DFT results

Compound; Space group; Case; Theory; Remark; Result; measured
monoclinic aluminum antimonate (AlSbO4); P2/c; wavelength: 193, thickness: 2000, diameter: 80, bias: 5, gap: HSE06, bands: semilocal; a photodiode's simulation (drift-diffusion, with HSE06's gap and AMSET on r2SCAN's bands); -; "photodetector bandwidth 9.88 GHz; QE (λ = 193 nm) 100 %; η × f_3dB 9.88 GHz; saturation current density J_sat 912.1 A/cm²"; -
cubic MgPdAs (211) surface; F-43m; -; PBEsol; -; specific surface energy 1.02 J m⁻²; -
MnV5O12; P2/c; -; r2SCAN+U; -; volume 10.0 Å3/atom; -
cubic ordered Cd0.75Zn0.25Se; P-43m; temperature: 300; r²SCAN; -; κL,c(300 K) from DFT (r2SCAN) + phonon BTE 5.58 W m⁻¹ K⁻¹; -
cubic lithium hydride (LiH); Fm-3m; -; r2SCAN+rVV10; -; "shear modulus μ 45 GPa; Young's modulus 96 GPa"; shear modulus 35.6 GPa (powder, ultrasonic pulse-echo), Young's modulus 77.6 GPa (powder, ultrasonic pulse-echo)
orthorhombic Ag2SiS3; Imm2; bands: hse06, direction: fastest, kelvin: 300, field: 100, length: 50; ensemble Monte Carlo (on r2SCAN's valleys corrected by HSE06); -; "electron vd,max 1.25 10⁷ cm/s; applied field needed to bring electrons to 90% of their highest drift velocity 40 kV/cm; electron drift velocity under an applied field of 100 kV/cm 1.22 10⁷ cm/s; average electron energy at 100 kV/cm 0.173 eV; electron v_avg from x = 0 to 50 nm under an applied field of 100 kV/cm 1.44 10⁷ cm/s; Monte Carlo electron mobility along the field 470 cm² V⁻¹ s⁻¹"; -
rhombohedral V3Mn15Fe3Si7; R3; double counting: fixed, bands: r2scan, kelvin: 600; r2SCAN+DMFT at 600 K with a fixed double counting, paramagnetic, with an assumed rate for phonons; with mostly assumed scattering; "DMFT resistivity at 600 K 164 uOhm cm; S (DMFT, 600 K) 40 μV/K"; -
BiNOF6; P-1; no spin; r2SCAN+rVV10; -; volume 14.0 Å3/atom; -
MgSn4Te5; I4/m; temperature: 300; Boltzmann equation in r2SCAN+rVV10; -; average phonon linewidth-to-frequency ratio at 300 K from the Boltzmann transport equation with r2SCAN 10.68 %; -
monoclinic KLaP2S6; P21/c; -; r2SCAN+rVV10; -; "shear modulus μ 14 GPa; Young's modulus 37 GPa"; -
monoclinic copper(I) telluride (Cu2Te); C2/m; -; r2SCAN, from the Fermi surface; -; ⟨ħω_p⟩ 3.17 eV; -
monoclinic BeGa2O4 (10-1) surface; P21/m; -; r²SCAN; -; specific surface energy 0.77 J m⁻²; -
hexagonal AuBe2 (20-21) surface; P63/mmc; -; r²SCAN; -; specific surface energy 1.47 J m⁻²; -
cubic Y4BiTe3; Pm-3m; -; PBEsol; -; net spin moment 0.00 μ_B/atom; -
orthorhombic ruthenium monosilicide (RuSi); Pnma; -; r²SCAN; -; volume 13.4 Å3/atom; -
cubic CoNiBe2 (110) surface; Fm-3m; no spin; r²SCAN; -; specific surface energy 3.00 J m⁻²; -
tetragonal Mg30CoTiO32; P4/mmm; -; r2SCAN+U; without scattering by spins; "κph,a (300 K, r2SCAN+U BTE) 25.96 W m⁻¹ K⁻¹; κ_lat,b (300 K, BTE, r²SCAN+U) 25.96 W m⁻¹ K⁻¹; κph ∥ c (300 K, BTE, r2SCAN with Hubbard U) 27.32 W m⁻¹ K⁻¹; largest principal value of the r2SCAN+U BTE lattice thermal conductivity tensor at 300 K 27.32 W m⁻¹ K⁻¹; average lattice thermal conductivity of the isotopically pure crystal at 300 K (BTE, r2SCAN+U) 27.27 W m⁻¹ K⁻¹"; -
SnICl; Pnma; -; HSE06; -; "calculated smallest valence-to-conduction band separation at the same k-point 3.16 eV; calculated band gap with SOC 2.96 eV"; -
Cs3In2As3; C2/m; -; HSE06; -; calculated band gap 1.43 eV; -
triclinic Tl4CdNb2O8; P-1; -; r2SCAN with independent particles and HSE06's gap, at long wavelengths; -; "long-wavelength birefringence in the independent-particle approximation 0.020; independent-particle refractive index in the long-wavelength limit 2.09"; -
tetragonal SrZn2Ga2N4; P4/m; -; HSE06; -; calculated smallest valence-to-conduction band separation at the same k-point 2.30 eV; -
Cu3V2O8; P21/c; -; r2SCAN+U with the gap of HSE06, with independent particles; -; "film extinction coefficient at 193 nm 1.14; index of refraction of the film at 193 nm 2.46"; -
hexagonal Be4B6O12S; P63mc; -; r²SCAN; -; "κ_lat along the a axis at 300 K from the phonon Boltzmann equation in r2SCAN 16.96 W m⁻¹ K⁻¹; κph(300 K) parallel to b from the Peierls–Boltzmann equation at the r²SCAN level 16.96 W m⁻¹ K⁻¹; κL,c(300 K) from DFT (r2SCAN) + phonon BTE 45.85 W m⁻¹ K⁻¹; Λ at κ_cum/κL = 0.5 (r2SCAN phonon BTE, 300 K) 204.7 nm; isotopically pure average lattice thermal conductivity at 300 K (r2SCAN, BTE) 26.85 W m⁻¹ K⁻¹; τ_4ph⁻¹/τ_tot⁻¹ for heat-carrying modes (r2SCAN-BTE, T = 300 K) 4.0 %"; -
orthorhombic BPH4; Pmn21; -; r2SCAN+rVV10; -; bulk modulus B 17 GPa; -
orthorhombic NaLiCa4Sb2O2; Pmm2; -; HSE06; -; HSE06 max(⟨me*⟩, ⟨mh*⟩) 0.35 m_e; -
monoclinic Pb3HfO8; C2/m; -; HSE06; -; volume 13.5 Å3/atom; -
triclinic SiPF7; P1; -; r2SCAN+rVV10; -; bulk modulus B 9 GPa; -
rhombohedral CaPrNiAlO6; R3; -; r²SCAN; -; volume 10.4 Å3/atom; -
cubic TiW3Re4; Im-3m; -; r²SCAN; -; "density 18.30 g cm⁻³; E_compound − E_competing phases 21 meV atom⁻¹; cohesive energy 7.53 eV/atom; density of states at the Fermi level 0.53 per eV per atom"; -
tetragonal AgCuMgGeTe4; I-4; temperature: 300; r2SCAN+rVV10; -; "phonon thermal conductivity κph in the direction where it is highest, from the Boltzmann equation with r2SCAN at 300 K 2.33 W m⁻¹ K⁻¹; isotopically pure average lattice thermal conductivity at 300 K (r2SCAN, BTE) 2.34 W m⁻¹ K⁻¹; τ_4ph⁻¹/τ_tot⁻¹ for heat-carrying modes (r2SCAN-BTE, T = 300 K) 22.0 %; Λ at κ_cum/κL = 0.5 (r2SCAN phonon BTE, 300 K) 73.2 nm; κ_lat along the a axis at 300 K from the phonon Boltzmann equation in r2SCAN 2.33 W m⁻¹ K⁻¹; κph(300 K) parallel to b from the Peierls–Boltzmann equation at the r²SCAN level 2.33 W m⁻¹ K⁻¹"; -
monoclinic AuSbS2; P21/c; -; HSE06; -; "calculated smallest valence-to-conduction band separation at the same k-point 2.16 eV; calculated band gap with SOC 1.52 eV"; -
monoclinic bismuth nickel manganese oxide (Bi2NiMnO6); P21/c; -; r2SCAN+U; -; density 8.99 g cm⁻³; -